Computed values

Q: What does r2SCAN give for GaNb10O40ReSr8Tl4 (space group #83)?
A: The mass density is 5.98 g/cc, the decomposition energy (negative if stable) is 27 meV/atom and the cohesive energy is 6.09 eV per atom.

Task: estimate the r2SCAN result for the (110) face of GaSbO4 (gallium antimonate) (space group #109).
Answer: E_surf 1.34 J/m2

Q: What does r²SCAN+rVV10 give for CdHfN2 (space group #166)?
A: The mass density is 10.55 g/cc and the cohesive energy is 5.44 eV per atom.

Task: estimate the r²SCAN+U result for CuK2NiO4 (space group #31).
Answer: ΔHf -1.19 eV per atom

Task: estimate the r2SCAN result for Ni12TiV3 (space group #123).
Answer: bulk elastic modulus 234 GPa

Q: What does r2SCAN give for B2Ca2O7Si (space group #113)?
A: The mass density is 3.31 g/cc, the decomposition energy (negative if stable) is -1 meV/atom and the cohesive energy is 6.50 eV per atom.

Q: What does r²SCAN, with faces that a learned potential relaxed and DFT didn't give for Bi6CsN6Zr9 (space group #157)?
A: The E_f (5 nm NP, from slabs relaxed by MLIP, not DFT) is -1.072 eV per atom.

Q: What does r2SCAN give for GeO4Si (space group #152)?
A: The ΔHf is -2.36 eV per atom.

Q: What does r²SCAN+rVV10 give for Li2CuSbSe4 (space group I-42m)?
A: The net magnetization is 0.00 μB/atom.

Task: estimate the r²SCAN+rVV10 result for (CO2)(TeF6) (space group P2/m).
Answer: mass density 3.42 g/cc and decomposition energy (negative if stable) 8 meV/atom

Q: What does HSE06 give for Ag5In5Sn2(SO4)12 (space group P2/m)?
A: The calculated band gap Eg is 3.68 eV.

Task: estimate the a learned potential, on slabs that it relaxed and DFT didn't result for HILa5Si2 (space group #140) (face: (0 0 1)).
Answer: area-weighted surface energy of the Wulff shape (MLIP-relaxed slabs, no DFT relaxation) 0.81 J/m2, Wulff area fraction of the main facet family from slabs relaxed with a machine-learning potential but not with DFT 36 %, Wulff shape flatness (MLIP-relaxed slabs, no DFT relaxation) 1.6, elongation of the equilibrium crystal shape from slabs relaxed with a machine-learned potential rather than DFT 1, Wulff particle sphericity Ψ (surface slabs relaxed by a machine-learning force field, not DFT) 0.91 and Wulff area fraction of {001} from slabs relaxed with a machine-learned potential and not with DFT 36 %

Experimentally, BiBO3 (P21/c) has a volume of 13.07 Å³/atom (diffraction).
Q: What does r2SCAN give for BiBO3 (bismuth orthoborate) (space group #148)?
A: The mean atomic volume is 18.7 Å³/atom.

Task: estimate the r2SCAN result for AgCuNb (space group #129).
Answer: mean atomic volume 15.7 Å³/atom

Q: What does r2SCAN give for Ta4Te2Tl (space group #139)?
A: The mean atomic volume is 23.6 Å³/atom.

Q: What does r2SCAN give for ErOs (space group Pm-3m)?
A: The ΔHf is -0.17 eV per atom.